Nb4Pb4BiSb3 (I4mm) by PET-OMat-S (machine-learned potential) => c44 46.92 GPa, Poisson's ratio (Voigt–Reuss–Hill average) 0.274, polycrystalline longitudinal elastic wave velocity v_l 3.854 km s⁻¹, transverse wave speed c_T in a polycrystalline solid 2.149 km s⁻¹, Debye characteristic temperature from elastic data 246.6 K
IrNiFe₂Ag₃ (Cm, #8) by DFT-PBEsol => ΔH_f 0.30 eV/atom
lithium aluminum diselenide (I4/mcm, #140) by DFT-PBEsol => mass per unit volume 3.893 g/cc, mean NN distance 2.580 angstrom, lattice parameter along the a axis 7.252 angstrom, lattice parameter c 6.225 angstrom, ⟨d⟩ from the Li site to its 10 NNs 3.090 angstrom
Sc2In2GaN5 (R-3m) by DFT-PBEsol => min. optical phonon freq. at Γ (imag. as negative) 77.96 1/cm, mean high-frequency relative permittivity 9.390, n_∞ (orientational average) 3.064
CuAgPO3 (Pc) by DFT-r2SCAN => min. optical phonon freq. at Γ (imag. as negative) 27.87 1/cm
Ca₂SOCl₂ (C2, #5) by r2SCAN+D3(BJ) (remark: doubtful) => hole eff. mass (directional harmonic avg.) 1.673 mₑ
Pd₂CdAuZn (Cmcm, #63) by PET-OMat-S (machine-learned potential) (remark: without LO-TO splitting) => highest-frequency Γ mode without LO–TO splitting 208 1/cm
AgGa₂PSe₂ (I4̄m2, #119) by DFT-r2SCAN => strong-absorption onset (α = 10 μm⁻¹) 2.434 eV, optical reflectivity at a wavelength of 589 nm 26.81 %, real refractive index (589 nm) 3.104, optical extinction coefficient at a wavelength of 589 nm 0.346, real refractive index (193 nm) 2.118, optical extinction coefficient at a wavelength of 193 nm 2.190
double perovskite NaLa₂TaO₆ by DFT-HSE06 => theoretical E_g 5.72 eV
CaSnSb2O8 (C2/m) by DFT-PBEsol (remark: doubtful: it relaxed to a cell whose proportions differ from the given one's by over 8%) => electron band mass 0.24 mₑ
Y₂SnTe₄ (P1, #1), chemically ordered, Cm by PET-OMAD-S (machine-learned potential) => total-energy difference E − E(ordered C2/m) -0.960 meV/atom
HfTi2Zn2Al2 (C2/m) by r2SCAN-L => density of electronic states g(E) within roughly 0.4 eV on either side of the Fermi level 0.738 states/eV per atom
CO2-III (Cmce), at 1 GPa by r2SCAN+D4 => theoretical E_g 7.27 eV
RuIrCo (P3m1, #156) by BEEF-vdW => density of electronic states g(E) within roughly 0.2 eV on either side of the Fermi level 1.051 states/eV per atom, spin polarization around the Fermi energy -9.71 %, max. atomic spin moment m_s 1.756 μ_B, magnetocrystalline anisotropy energy (MAE, easy axis positive) 0.492 meV/atom, magnetocrystalline anisotropy energy density (positive for an easy axis) 5.891 MJ/m³, orbital part of the moment on the most strongly magnetic element 0.104 μ_B
La₂NiVO₆ (R3̄, #148) by DFT-r2SCAN => cell volume per atom 11.8 Å³ per atom
PbSnMgTe₃ (Imm2, #44), +3% biaxial (100) strain at constant perpendicular cell length by DFT-r2SCAN => theoretical E_g 0.37 eV
KAg3CdC6N6 (P312) by DFT-PBEsol => electron band mass 0.50 mₑ
K₄PdP₂ (R3̄m, #166) by PET-OMat-S (machine-learned potential) => cell volume per atom 34.8 Å³ per atom
Zr₃Ti₃Sn₂Ge (P6̄2m, #189) by PET-OMat-S (machine-learned potential) => VRH shear modulus G 59.84 GPa, E_Hill 152.3 GPa, c11 185.2 GPa, c12 74.14 GPa, c13 83.72 GPa, c33 154.2 GPa
V₄WIn₃ (P4/mmm, #123) by DFT-PBEsol => density of electronic states g(E) within roughly 0.2 eV on either side of the Fermi level 1.180 states/eV per atom, spin polarization around the Fermi energy 12.17 %, max. atomic spin moment m_s 0.421 μ_B
ScCu₂GeP (I4mm, #107), at the lattice parameters of YCu₂GeP by DFT-PBEsol => mean NN distance 2.476 angstrom, ⟨d⟩ from the Sc site to its 16 NNs 3.105 angstrom
Y₂CrPt₃Si₄ (P4̄m2, #115) by DFT-r2SCAN => transverse wave speed c_T in a polycrystalline solid 2.672 km s⁻¹, Debye characteristic temperature from elastic data 345.8 K
C5H10N2O7P2 (P-1) by HSE06+D3 => cell volume per atom 8.9 Å³ per atom [lab value: volume 9.14 Å³/atom (298 K, diffraction)]
La4N2O3 (C2/m) by SevenNet-l3i5 (machine-learned potential) (remark: without LO-TO splitting) => highest-frequency Γ mode without LO–TO splitting 543 1/cm
MnCoAsP₇ (Cc, #9) by DFT-PBE => max. atomic spin moment m_s 0.000 μ_B
NdYIn₂Al₄ (P4/mmm, #123) by LDA+U => density of electronic states g(E) within roughly 0.2 eV on either side of the Fermi level 0.806 states/eV per atom, spin polarization around the Fermi energy -45.67 %, max. atomic spin moment m_s 0.867 μ_B
SrCuTeO₆ (P3̄1c, #163) by DFT-PBEsol (remark: doubtful: the cells may be in different spin or electronic states, so their differences needn't come from the stated change) => density of electronic states g(E) within roughly 0.4 eV on either side of the Fermi level 0.506 states/eV per atom, total-energy difference E − E(ordered P312) 2.412 meV/atom
B₂PAs (Cm, #8) by DFT-r2SCAN => cell volume per atom 12.6 Å³ per atom
Ag₂PbSiSe₂Te₂ (C2, #5) by MVS => theoretical E_g^dir 1.632 eV
RuW₃Ni₂Ag₂Al₈ (Fmmm, #69) by DFT-HSE06 => ΔH_f -0.18 eV/atom
Pd₂Al (P6₃/mmc, #194) by DFT-r2SCAN => mass per unit volume 9.159 g/cc, mean NN distance 2.561 angstrom, lattice parameter along the a axis 4.280 angstrom, lattice parameter c 5.482 angstrom, ⟨d⟩ from the Al site to its 11 NNs 2.713 angstrom [lab value: Pd2Al (Pnma): density 9.339 g/cm³ (X-ray)]
niobium(II) oxide (Pm3̄m, #221), shear strain of +4.5% between the [001] and [110] directions by DFT-r2SCAN => mean NN distance 2.109 angstrom, shortest Nb–neighbor distance in the first coordination shell 2.109 angstrom, d_max from Nb to its first coordination shell 2.109 angstrom